Computed values

Rb2HfSe3 in C2/c | r²SCAN+rVV10 | bulk modulus B0 24 GPa
Li3Cu2Zn4 in P-3m1 | r²SCAN+rVV10 | bulk modulus B0 76 GPa
LaZr2N2 in Immm | r2SCAN meta-GGA | bulk modulus B0 123 GPa
ThNi2Al3 in P6/mmm | r2SCAN meta-GGA | bulk modulus B0 132 GPa
Co7PtSi16 in Fm-3m | r2SCAN meta-GGA | bulk modulus B0 197 GPa
NaYZn17 in R3m | r2SCAN meta-GGA | bulk modulus B0 83 GPa
YPd3Ga2 in P63/mmc | r2SCAN meta-GGA | bulk modulus B0 127 GPa
Hg2Ir2O7 in Fd-3m | r²SCAN+rVV10 | bulk modulus B0 198 GPa
In5As3Se3 in P31m | r2SCAN meta-GGA | bulk modulus B0 33 GPa
Nb3Rh in Pm-3n | r2SCAN meta-GGA | bulk modulus B0 214 GPa
coesite (SiO2) | r2SCAN meta-GGA | bulk modulus B0 105 GPa [experiment: bulk modulus = 96 GPa (coesite (monoclinic), single crystal, X-ray diffraction P-V data)]
La2Mo3O12 in C2/c | r²SCAN+U | bulk modulus B0 59 GPa
BaCa2O3 in P-3m1 | r2SCAN meta-GGA | bulk modulus B0 98 GPa
AlSiCN in Pmn21 | r2SCAN meta-GGA | bulk modulus B0 218 GPa
Ag2CuFeO4 in C2/m | r²SCAN+U | bulk modulus B0 116 GPa
Y11Ir4Tl9 in Cmmm | r2SCAN meta-GGA | bulk modulus B0 72 GPa
Sr2ZnP2 in Ibam | r2SCAN meta-GGA | bulk modulus B0 54 GPa
Ca5Si2O8(SO4) in Pnma | r2SCAN meta-GGA | bulk modulus B0 80 GPa
Zr3Ta2C5 in R-3m | r2SCAN meta-GGA | bulk modulus B0 273 GPa
Ca4N2HBr in R-3m | r2SCAN meta-GGA | bulk modulus B0 58 GPa
Ca2Fe7O11 in C2/m | r²SCAN+U | bulk modulus B0 167 GPa
CsAgSn3 in I4mm | r2SCAN meta-GGA | bulk modulus B0 36 GPa
MoMnB2 in Pmmn | r2SCAN meta-GGA | bulk modulus B0 273 GPa
Tb2Pt6Al in C2/m | r²SCAN+rVV10 | bulk modulus B0 178 GPa
HfZr2Bi3 in Cmcm | r2SCAN meta-GGA | bulk modulus B0 91 GPa
1T-ZrS2 | r²SCAN+D4 | bulk modulus B0 34 GPa [experiment: bulk modulus = 32.7 GPa (powder, synchrotron XRD without pressure medium)]
Mg2FeIr5B2 in P4/mbm | r²SCAN+rVV10 | bulk modulus B0 245 GPa
Zr5TaC6 in C2/m | r2SCAN meta-GGA | bulk modulus B0 248 GPa
Mg2PdCu3 in R-3m | r2SCAN meta-GGA | bulk modulus B0 111 GPa
Ca5Ac2 in I4/mmm | r2SCAN meta-GGA | bulk modulus B0 19 GPa
LaAlGe2O7 in P21/c | r²SCAN+rVV10 | bulk modulus B0 148 GPa
spinel CuTi2S4 in Fd-3m | DFT (PBEsol) | bulk modulus B0 108 GPa